{"compound": "D019 Mn3Ge", "system": "point defect Na_Mn, 1 in 18", "method": "PBEsol+DMFT", "largest screened d-shell local moment in the paramagnetic phase [μ_B]": 3.447, "maximum instantaneous local moment of a d shell [μ_B]": 3.620}
{"compound": "Ni3W", "space_group": "P63/mmc, No. 194", "method": "MACE-MPA-0 (machine-learned potential)", "formation energy per atom [eV/atom]": -0.1}
{"compound": "Zr2Ti6Si7Ge", "space_group": "Cm", "system": "neutral Zr-on-Ti antisite (site 3 of 5), 32-atom cell, from the pure elements", "method": "HSE06", "remark": "doubtful: it includes the strain energy of another functional's geometry", "defect formation energy [eV]": -0.4}
{"compound": "Ca2CoC2N2", "space_group": "Ibam", "system": "Al substituting for Co, 1 in 4", "method": "r2SCAN+rVV10", "average DOS within approximately ±0.4 eV of the Fermi level [states/eV per atom]": 0.255}
{"compound": "AlAu2", "space_group": "Pnma, No. 62", "system": "(0 0 1) surface, 13.3 Å film", "method": "MS-B86bl", "average DOS within approximately ±0.2 eV of the Fermi level [states/eV per atom]": 0.319}
{"compound": "ordered MoAs1.5P0.5", "space_group": "P1, No. 1", "method": "PBEsol", "calculated bandgap [eV]": 0.0}
{"compound": "Ag3MgCa2", "space_group": "P-3m1, No. 164", "system": "(10-10) surface, 4.3 Å film", "method": "PBEsol", "remark": "doubtful", "workfunction [eV]": 3.1}
{"compound": "Al3Ga2In2N7", "space_group": "Cm, No. 8", "method": "r2SCAN", "volume [Å³ per atom]": 12}
{"compound": "PdBaSbO6", "space_group": "P312, No. 149", "system": "(11-20) surface, 7.9 Å film", "method": "mBEEF", "remark": "doubtful: it includes the strain energy of another functional's geometry", "γ_surf [J/m^2]": 1.1}
{"compound": "SnIn", "space_group": "I41/amd, No. 141", "method": "LDA", "remark": "doubtful", "average DOS within approximately ±0.2 eV of the Fermi level [states/eV per atom]": 0.481}
{"compound": "NiCuCa2Si4", "space_group": "Imm2, No. 44", "method": "HSE06", "volume [Å³ per atom]": 18}
{"compound": "AlLaCa2N", "space_group": "Cmmm, No. 65", "method": "PBEsol", "lattice parameter along the a axis [Å]": 6.851, "b-axis lattice constant [Å]": 6.865, "c-axis length [Å]": 5.024, "density [g/cm³]": 3.655, "mean NN distance [Å]": 2.642, "average bond length from Al to its 12 closest atoms [Å]": 3.470}
{"compound": "Ga4PdSc5", "space_group": "P4/mmm, No. 123", "system": "(1 0 1) surface, 13.0 Å film", "method": "SG4", "remark": "doubtful: it includes the strain energy of another functional's geometry", "γ_surf [J/m^2]": 1.7}
{"compound": "MnGdSi", "space_group": "P4/nmm, No. 129", "method": "PBEsol", "magnetization M [μ_B/atom]": 3.1, "expt.": "saturation moment per atom 1.667 μB (magnetisation)"}
{"compound": "PtTiS4", "space_group": "P-3m1, No. 164", "system": "point defect N_S (next to 3 Ti), 1 in 16", "method": "vdW-DF2", "average DOS within approximately ±0.4 eV of the Fermi level [states/eV per atom]": 0.166}
{"compound": "rhombohedral CrCl3", "space_group": "R-3", "method": "mBEEF", "largest local spin magnetic moment μ_spin [μ_B]": 3.007, "expt.": "ordered moment 2.86 μB (for Cr, at 5.5 K, by neutron diffraction, on a single crystal)"}
{"compound": "In4AlP2Sb3", "space_group": "Imm2", "method": "PBEsol", "formation energy per atom [eV/atom]": -0.1}
{"compound": "CoRuVSi3", "space_group": "R3m, No. 160", "system": "point defect H_i⁰, 24-atom cell", "method": "AM05", "average DOS within approximately ±0.4 eV of the Fermi level [states/eV per atom]": 0.542}
{"compound": "Sn2SSe", "space_group": "R3m", "system": "neutral Se vacancy, 28-atom cell, from the pure elements", "method": "r2SCAN+rVV10", "defect formation energy [eV]": 2.2}
{"compound": "Al10Ru5Mn", "space_group": "I4mm, No. 107", "method": "PBEsol+DMFT", "largest screened d-shell local moment in the paramagnetic phase [μ_B]": 1.900, "maximum instantaneous local moment of a d shell [μ_B]": 2.501, "mass enhancement factor": 2.785}
{"compound": "In2Cu3Pd4", "space_group": "C2/m, No. 12", "method": "mBEEF", "remark": "doubtful: it includes the strain energy of another functional's geometry", "formation energy per atom [eV/atom]": -0.4}
{"compound": "NaNiF3 (sodium nickel fluoride)", "space_group": "Cmcm, No. 63", "method": "PBEsol+SOC", "remark": "not the ground state", "largest local spin magnetic moment μ_spin [μ_B]": 1.663, "largest magnitude of the atomic orbital moment μ_L [μ_B]": 0.147, "expt.": "NaNiF3 (orthorhombic, Pnma): ordered moment 2 μB (for Ni, 4.2 K)"}
{"compound": "V2CS2", "space_group": "P-3m1, No. 164", "system": "2D sheet, 1 layer", "method": "r2SCAN+D3(BJ)", "average DOS within approximately ±0.2 eV of the Fermi level [states/eV per atom]": 0.327}
{"compound": "double perovskite PtNiLa2O6", "method": "PBEsol+DMFT", "largest screened d-shell local moment in the paramagnetic phase [μ_B]": 1.816, "maximum instantaneous local moment of a d shell [μ_B]": 1.874}
{"compound": "ordered Sn0.375Si0.625", "space_group": "P-4m2, No. 115", "system": "point defect Ga_Sn (site 2 of 2), 1 in 12", "method": "MS2", "calculated maximum gap around the Fermi energy [eV]": 0.513, "calculated HOMO-LUMO energy gap ΔE_HL [eV]": 0.000}
{"compound": "AlNi8", "space_group": "I4/mmm, No. 139", "system": "point defect V_Ni⁰ (next to 2 Al and 10 Ni), 27-atom cell", "method": "HSE06", "total spin moment per cell [μ_B]": 16.58, "largest local spin magnetic moment μ_spin [μ_B]": 0.960}
{"compound": "PdRbCsS2", "space_group": "Imm2, No. 44", "method": "HSE03", "calculated E_g (direct) [eV]": 2.497, "harmonic mean of the directional hole effective masses [mₑ]": 1.186}
{"compound": "GaInHf6N", "space_group": "F-43m, No. 216", "method": "LDA", "formation energy per atom [eV/atom]": -0.7}
{"compound": "ZnAu7", "space_group": "Fm-3m, No. 225", "system": "point defect Li_Zn, 1 in 4", "method": "SCAN+rVV10", "average DOS within approximately ±0.4 eV of the Fermi level [states/eV per atom]": 0.301}
{"compound": "VSrSi2O7", "space_group": "P21/m, No. 11", "system": "point defect In_V, 1 in 4", "method": "MS0", "total spin moment per cell [μ_B]": 2, "largest local spin magnetic moment μ_spin [μ_B]": 0.761}
{"compound": "InNi3", "space_group": "P63/mmc, No. 194", "system": "point defect Y_In, 1 in 6", "method": "PBEsol", "lattice parameter along the a axis [Å]": 5.313, "c-axis length [Å]": 4.168, "average distance from the dopant site to its 12 nearest neighbors [Å]": 2.713, "change in average atomic volume [%]": 1.896}
{"compound": "PbSeO4 (lead selenate)", "space_group": "P21/c, No. 14", "system": "(0 0 1) surface, 3.5 Å film", "method": "rev-vdW-DF2", "CBM depth below vacuum [eV]": 3.5}